Simulation summary

With PBEsol, we obtain for Al2CuAuSe4 (I-4, tetragonal) a heat of formation of -0.5 eV/atom.
Calculations on Ga2In5P5As2 (R3m, rhombohedral) (+0.75% (0001) biaxial strain) with r2SCAN (remark: without LO-TO splitting) yield a maximum zone-center phonon frequency (no LO-TO splitting) of 363 cm^-1.
Calculations on WAgCuS4 (I222, orthorhombic) with LDA yield a volume of 21 Å^3/atom.
Calculations on MgVI4 (R-3m) (+1.2% uniaxial strain along [11-20]) with HSE06+D3(BJ) yield a magnetization M of 0.5 Bohr magnetons per atom.
With GFN1-xTB (tight binding), we obtain for fcc palladium (uniaxial [110] strain of +3.6%) a volume of 16 Å^3/atom. As measured, unstrained Pd (Fm-3m) has a volume of 14.71 Å³/atom (diffraction).
With PET-OMat-S (machine-learned potential), we obtain for Cd2Hg2SeTe3 (Amm2, orthorhombic) a heat of formation of -0.3 eV/atom.
Calculations on ordered Sn0.8Ge0.2Te (R-3m, rhombohedral) with GAM yield a volume of 35 Å^3/atom.
Calculations on NiCo2FeN (P4/mmm, tetragonal) with rVV10 yield a volume of 11 Å^3/atom.
Calculations on AlGa2In2As5 (R3m, rhombohedral) with HSE06 yield a heat of formation of -0.4 eV/atom.
Calculations on MgLiSeCl (R3m, rhombohedral) with HSE06+BSE yield a lowest direct exciton binding energy of 0.538 eV, a lowest optically allowed excitonic transition energy of 3.599 eV and a real part of the complex refractive index at 589 nm with excitonic effects of 2.086.
Calculations on ZnZrMg (P4/nmm, tetragonal) (+2.4% (001) biaxial strain) with r2SCAN yield a strain perpendicular to the (001) plane of -4.216 %.
Calculations on ordered Mg0.6Zn0.4O (C2/m, monoclinic) (+1.5% biaxial (010) strain at constant perpendicular cell length) with r2SCAN+D3(BJ) yield a strain energy of 5.622 meV/atom and a direction-averaged in-plane stress σip (positive for tension) of 6.223 GPa.
Calculations on CuRuZr4 (Cmmm, orthorhombic) (+1% biaxial (100) strain at constant perpendicular cell length) with HSE06 yield a frequency of the lowest Γ-point optical mode (negative values denote imaginary frequencies) of 103.9 cm^-1.
Calculations on BiAg3S4 (I-42m, tetragonal) with r2SCAN+SOC yield a volume of 25 Å^3/atom.
With r2SCAN, we obtain for SrSc2O4 (Ama2) (+0.5% biaxial strain in the (010) plane) a lattice parameter a of 8.795 angstrom, a lattice parameter b of 9.428 angstrom, a lattice parameter c of 5.768 angstrom, a mass per unit volume of 3.354 g/cc, a mean distance to the closest neighbouring atom of 2.036 angstrom and a shortest Sr–neighbor distance in the first coordination shell of 2.440 angstrom. In the lab, unstrained SrSc2O4 (Pnma) shows a density of 4.59 g/cm³.
With LDA, we obtain for C3BrN (P2_1/m, monoclinic) (remark: doubtful: it relaxed to a cell whose proportions differ from the given one's by over 8%) a volume of 17 Å^3/atom.
Calculations on AlCd2AgSe4 (I-42m, tetragonal) with HSE06 yield a frequency of the lowest Γ-point optical mode (negative values denote imaginary frequencies) of 38.09 cm^-1.
Calculations on NiHfSrAs2 (I-4m2, tetragonal) with HSE06 yield a theoretical energy band gap of 0.6 eV.
Calculations on TaNaSe2 (P-6m2, hexagonal) with HSE06 yield a theoretical Eg^dir of 1.673 eV.
With HSE06, we obtain for Ga3BN3As (P3m1, trigonal) a theoretical energy band gap of 0.0 eV.
With LDA, we obtain for Ti2HfSiC4 (P3m1, trigonal) (+0.8% (0001) biaxial strain) a theoretical energy band gap of 0.6 eV.
With HSE06, we obtain for Ru4WSc3 (P4/mmm, tetragonal) a heat of formation of -0.6 eV/atom.
Calculations on Al3CuRh2 (P4/mmm, tetragonal) with r2SCAN+SOC yield an average DOS within approximately ±0.4 eV of the Fermi level of 0.241 states/eV per atom.
Calculations on PtRb2Se2 (Immm, orthorhombic) with HSE06 yield a theoretical energy band gap of 2.0 eV.
Calculations on Ca2Ba2SiGeSe8 (Pm, monoclinic) with PBEsol yield a reciprocal of the direction-averaged inverse hole effective mass of 0.461 m_0.
Calculations on Al2PbMn (I4/mmm, tetragonal) with LAK yield an average DOS within approximately ±0.2 eV of the Fermi level of 0.358 states/eV per atom, a Fermi velocity averaged over the Fermi surface of 9.936 10⁵ m/s, a near-EF spin polarization of 6.59 % and a maximum site-projected spin moment of 3.932 Bohr magnetons.
With r2SCAN, we obtain for AlZn3 (P-6m2, hexagonal) (remark: doubtful) a Fermi velocity averaged over the Fermi surface of 9.713 10⁵ m/s.
Calculations on ordered Ge0.5Si0.5C (P-6m2, hexagonal) with HSE06+D3(BJ) yield a volume of 14 Å^3/atom.
Calculations on ordered AlP0.5Sb0.5 (P3m1, trigonal) (+1% (0001) biaxial strain) with PBEsol yield a volume of 25 Å^3/atom.
Calculations on TaMo3Ni2 (Fmm2) with SevenNet-l3i5 (machine-learned potential) yield a K0 of 213 GPa.
Calculations on YBa (P6_3/mmc, hexagonal) with MS-B86bl yield an average DOS within approximately ±0.2 eV of the Fermi level of 1.743 states/eV per atom.
With r2SCAN, we obtain for ordered Cd0.25Zn0.75Te (P-4m2, tetragonal) (remark: without LO-TO splitting) a maximum zone-center phonon frequency (no LO-TO splitting) of 191 cm^-1.